Computed values

Experimentally, PbTe (Fm-3m) has a formation enthalpy of -69.45 kJ/mol (298 K). Calculations on zinc-blende PbTe with r2SCAN+rVV10 yield an E_f of -0.2 eV atom⁻¹. Experiment gives HfSiO4 (hafnon (zircon structure), I41/amd) a formation enthalpy of -2050.6 kJ/mol (298 K, drop solution calorimetry). Calculations on HfSiO4 in P-3m1, no. 164 with SevenNet-0 (machine-learned potential) yield an E_f of -2.9 eV atom⁻¹. Calculations on TaSnTe4 in P2/m with LDA (remark: doubtful: it includes the strain energy of another functional's geometry) yield an E_f of -0.2 eV atom⁻¹. Calculations on Sc2Cr3Co9As7 in P-6, no. 174 with PBE yield an E_f of -0.4 eV atom⁻¹. With PBE, we obtain for NbFeAl in Cm, no. 8 an E_f of -0.3 eV atom⁻¹. With r²SCAN, we obtain for Sn3Si in P3m1 an E_f of 0.1 eV atom⁻¹. With PBE, we obtain for CsTlI3 in Pm-3m, no. 221 an E_f of -1.0 eV atom⁻¹. Calculations on W3Ge2Si4 in Cm, no. 8 with LAK (remark: doubtful: it includes the strain energy of another functional's geometry) yield an E_f of 0.0 eV atom⁻¹. Calculations on Zr2CN in R-3m, no. 166 with LDA (remark: doubtful: it includes the strain energy of another functional's geometry) yield an E_f of -1.6 eV atom⁻¹. Calculations on PbSi in F-43m, no. 216 with PBEsol (remark: doubtful: it includes the strain energy of another functional's geometry) yield an E_f of 0.5 eV atom⁻¹. Calculations on Cr3CoAs4 in P2/m, no. 10 with PBEsol yield an E_f of -0.2 eV atom⁻¹. With PBE+D3(BJ), we obtain for PbZnSe2 in P-6m2, no. 187 an E_f of -0.3 eV atom⁻¹. Calculations on MgSnZn2O4 in P3m1, no. 156 with WC (remark: doubtful: it includes the strain energy of another functional's geometry) yield an E_f of -1.6 eV atom⁻¹. With SevenNet-l3i5+D3(BJ) (machine-learned potential), we obtain for SbScSe2Te in R3m, no. 160 an E_f of -0.8 eV atom⁻¹. With SevenNet-0 (machine-learned potential), we obtain for KPdIn in F-43m, no. 216 an E_f of -0.1 eV atom⁻¹. Calculations on AuIn3 in P6_3/mmc, no. 194 with PBEsol yield an E_f of 0.0 eV atom⁻¹. Calculations on a 2D form of ordered PbSn0.5Ge0.5S2 with LDA yield an E_f of -0.4 eV atom⁻¹. As measured, ZrTiO4 (alloy, Pbcn) has a formation enthalpy of -2024 kJ/mol (298.15 K, oxide-melt solution calorimetry). Calculations on ZrTiO4 in P21 with SevenNet-0 (machine-learned potential) yield an E_f of -3.2 eV atom⁻¹. Calculations on LiNi2Tl in P6_3/mmc, no. 194 with SevenNet-l3i5 (machine-learned potential) yield an E_f of 0.1 eV atom⁻¹. With r²SCAN, we obtain for HfZrTiN3 in C2/m, no. 12 an E_f of -1.9 eV atom⁻¹. Calculations on Na2Sr2CS in P-6, no. 174 with PBEsol yield an E_f of -0.2 eV atom⁻¹. With PBE, we obtain for C15 ZrNi2 an E_f of -0.4 eV atom⁻¹. Calculations on ScVB4 in Pmmm, no. 47 with PW91 (remark: doubtful: it includes the strain energy of another functional's geometry) yield an E_f of -0.8 eV atom⁻¹. With PBEsol, we obtain for AgAlSe2 in Pm, no. 6 an E_f of -0.2 eV atom⁻¹.